DFT results

Compound, Symmetry, Case, experiment, Method, Remark, Result
orthorhombic GaV₃, "Cmmm, orthorhombic", -, GaV3 (Pm-3n): density = 6.64 g/cm³ (x-ray lattice parameters), r2SCAN meta-GGA, -, lattice constant a 3.237 Å; lattice constant b 3.993 Å; lattice constant c 8.420 Å; density 6.792 g/cm³; mean distance to the nearest neighbour 2.570 Å
orthorhombic Ca₂Li₂SbAs, "Pmm2, orthorhombic", uniaxial strain ∥ [100]: +2.4%, -, PET-MAD-S 1.6 (machine-learned potential), -, volume 23.9 Å³/atom
monoclinic Co₂LiS₂O₂, "Cm, monoclinic", "biaxially strained by +2.4% in the (001) plane, cell otherwise fixed", -, DFT (PBEsol), doubtful, density of states within about 0.4 eV of the Fermi level 0.598 states/eV per atom
hexagonal Pt₂Ge, "P6₃/mmc, hexagonal", 15 GPa, -, SCAN, -, density of states within about 0.2 eV of the Fermi level 0.584 states/eV per atom
Ni8Ge3Si5, Cm, -0.8% uniaxial strain along [010], -, DFT (PBEsol), -, "density of states within about 0.4 eV of the Fermi level 0.288 states/eV per atom; energy relative to the unstrained cell 0.320 meV/atom; uniaxial stress, positive in tension -0.897 GPa"
monoclinic NbTa₃C₂, "P2₁/m, monoclinic", -, -, MACE-MPA-0 (machine-learned potential), -, transverse speed of sound in a polycrystal 3.049 km/s; elastic Debye temperature 422.4 K
rhombohedral Al₃In₂N₅, "R3m, rhombohedral", -, -, DFT-LDA, -, electron effective mass 0.18 m_e
orthorhombic CrYO₃, "Pnma, orthorhombic", -, -, AM05, not the ground state, theoretical band gap 0.86 eV
anatase HfO₂, "I4₁/amd, tetragonal", under biaxial strain of -1% in the (001) plane, -, MACE-MPA-0+D3(BJ) (machine-learned potential), -, lowest optical phonon at the zone centre (negative if imaginary) 101.9 cm⁻¹
tetragonal CdCaO₂, "P4/mmm, tetragonal", -, -, DFT (PBEsol), -, density of states within about 0.2 eV of the Fermi level 0.098 states/eV per atom
orthorhombic CoTaP, "Pnma, orthorhombic", -, -, DFT (PBE), -, volume 12.7 Å³/atom
tetragonal GePb₃, "P4̄m2, tetragonal", -, -, AM05, -, density of states within about 0.2 eV of the Fermi level 0.277 states/eV per atom; mean Fermi velocity 6.548 10⁵ m/s
lautite (CuAsS), "Pnma, orthorhombic", under biaxial strain of -1% in the (010) plane, -, DFT-LDA, -, "density of states within about 0.4 eV of the Fermi level 0.117 states/eV per atom; energy relative to the unstrained cell 1.880 meV/atom; mean in-plane stress, positive in tension -1.411 GPa"
rhombohedral ZnCd₄Mg₂S₇, "R3̄m, rhombohedral", -, -, HSE06 hybrid DFT, -, theoretical band gap 1.47 eV
hexagonal GeTe, "P6₃/mmc, hexagonal", -, -, r²SCAN+rVV10, -, density of states at the Fermi level 0.136 states/eV per atom
alpha-Si₃N₄, -, under biaxial strain of -0.5% in the (0001) plane, "unstrained Si3N4 (P31c): optical gap = 5.6 eV (powder, diffuse reflectance edge)", DFT (PBEsol), -, theoretical smallest direct gap 4.700 eV
trigonal InAgAu₃, "P3m1, trigonal", -, -, PBE+D3, -, formation energy -0.03 eV/atom
monoclinic VZr₃B₄, "Pm, monoclinic", -, -, PET-OMat-S (machine-learned potential), -, formation energy -0.67 eV/atom
Li5NCl2, R-3m, -0.75% uniaxial strain along [1-100], -, optB88-vdW, -, volume 13.9 Å³/atom
trigonal HfSSe, "P3̄m1, trigonal", -, -, rev-vdW-DF2, -, shear modulus (Hill average) 25.78 GPa; Young's modulus (Hill average) 62.50 GPa; elastic constant C11 127.8 GPa; elastic constant C12 23.89 GPa; elastic constant C13 8.97 GPa
TaWMo2Se8, Pmm2, +3% biaxial strain in the (010) plane, -, GFN1-xTB (tight binding), -, "density of states within about 0.4 eV of the Fermi level 0.310 states/eV per atom; energy relative to the unstrained cell 17.94 meV/atom; mean in-plane stress, positive in tension 4.746 GPa"
orthorhombic CuInO, "Aem2, orthorhombic", uniaxial strain ∥ [100]: -0.5%, -, DFT (PBEsol), doubtful, "uniaxial stress, positive in tension -0.106 GPa"
tetragonal Hf₂SrBaO₆, "P4/mmm, tetragonal", under biaxial strain of -3% in the (001) plane, -, PET-MAD-S 1.6+D3(BJ) (machine-learned potential), -, "energy relative to the unstrained cell 35.48 meV/atom; mean in-plane stress, positive in tension -14.26 GPa"
rhombohedral LiSbS₂, "R3̄m, rhombohedral", -, -, DFT (PBEsol), -, formation energy -0.70 eV/atom